First-principles data

hybrid DFT (HSE06) predicts that Ge$_2$BiSbSe$_6$ in No. 8 has a calculated band gap of 0.00 eV.
DFT (r2SCAN) gives Co2NiAg in P21/m (remark: doubtful: it includes the strain energy of another functional's geometry) an E$_f$ of 0.30 eV per atom.
PET-OMat-S (machine-learned potential) predicts that K$_2$SnHfSe$_4$ in No. 74 has a polycrystalline transverse sound velocity of 2.166 km s⁻¹ and a θ$_D$ from elastic constants of 233.5 K.
DFT-PBE predicts that V$_5$CrAs$_4$ in No. 83 has a lattice parameter a of 9.443 angstrom and a c lattice constant of 3.319 angstrom.
HSE06+D3(BJ) predicts that Tl$_2$Ga$_2$S$_3$Se in No. 160 has a mean atomic volume of 24.2 Å3/atom.
hybrid DFT (HSE06) gives BaGa$_2$P$_2$O$_7$ in No. 155 (remark: doubtful: the cell's symmetry or starting geometry may have kept it from a lower structure) an E$_f$ of -2.12 eV per atom.
hybrid DFT (HSE06) predicts that YAB (YAl$_3$B$_4$O$_{12}$) (at 16 GPa) has a mean atomic volume of 8.4 Å3/atom. In experiments on YAl3B4O12 (R32) at ambient pressure, the volume is 9.02 Å³/atom (diffraction).
PBEsol+DMFT predicts that TiSnPtSe6 in P312 has a largest long-lived d-shell local moment in the paramagnetic state of 0.000 μ_B and a maximum equal-time d-shell moment of 1.420 μ_B.
MEAM (force field) predicts that Fe$_5$CoNi in No. 8 has an incompressibility of 186 GPa.
MACE-MPA-0 (machine-learned potential) predicts that Y$_4$Ta$_3$NbO$_{16}$ in No. 5 has an E$_f$ of -3.39 eV per atom.
PET-MAD-S 1.6 (machine-learned potential) predicts that Zr2WAl in P4/mmm has a lowest zone-center optical phonon frequency (negative if imaginary) of 110.8 cm^-1.
PBEsol+DMFT predicts that MnIr2Al in P4/mmm has a largest long-lived d-shell local moment in the paramagnetic state of 3.480 μ_B and a maximum equal-time d-shell moment of 3.660 μ_B.